DFT results

Formula; Symmetry; System; Theory; Remark; Result; experiment
InI2 (001) surface; Pnna; 5.5 Å thin film; AM05; -; electron affinity χ 3.67 eV; -
TiRhCuAl; F-43m; neutral Al-on-Ti antisite, 32-atom cell, from the pure elements; DFT-LDA; doubtful: it includes the strain energy of another functional's geometry; defect formation energy 0.15 eV; -
Nb7S12; C2/m; -; r2SCAN+D3(BJ); -; ΔEf -1.35 eV atom⁻¹; -
Ir2ZnAl; P4/mmm; -; DFT (PBEsol); -; average volume per atom 13.4 Å³/atom; -
CaRuP; -; thin (100)-oriented layer, slab thickness of about 12 Å, surface indexed in the ordered cell; DFT (PBEsol); -; density of states N(E) averaged over approximately EF ± 0.2 eV 0.762 states/eV per atom; -
beta1-Cu3Al; -; Mg replacing Cu (next to 4 Al and 4 Cu), 1/24 substitution; r2SCAN meta-GGA; -; "a 5.818 Å; mean dopant–neighbour distance over the 8 closest atoms 2.615 Å; ΔV/V (per-atom volumes) 1.886 %"; -
Mg2Zn3Se2Te3; Cm; Cu substituting for Zn (site 1 of 3), 1 in 9; PBEsol+D3(BJ); doubtful: it includes the strain energy of another functional's geometry; substitution energy E_sub 1.09 eV; -
TaP; I4_1md; neutral interstitial C, tantalum-rich, 36 atoms/cell; DFT (PBEsol); doubtful; defect formation energy 3.18 eV; -
Ba2CaS3 (001) surface; Immm; 13.0 Å thin film; sX-LDA; -; ionisation energy 4.17 eV; -
Ba3CaS4; Cmmm; -; GAM; -; "aggregate shear-wave velocity VS 2.594 km s⁻¹; Debye temperature ΘD from the average sound velocity 271.5 K"; -
Mn2AlB2 MAB phase; -; -; DFT (PBEsol); -; "density of states N(E) averaged over approximately EF ± 0.4 eV 0.594 states/eV per atom; spin polarization around the Fermi energy 14.29 %; highest spin moment of any atom 0.343 Bohr magnetons"; ordered moment = 0.71 μB (for Mn, at 1.6 K, by neutron diffraction)
Ta2Pd; P4/nmm; -; DFT (PBEsol); -; density of states N(E) averaged over approximately EF ± 0.4 eV 0.780 states/eV per atom; -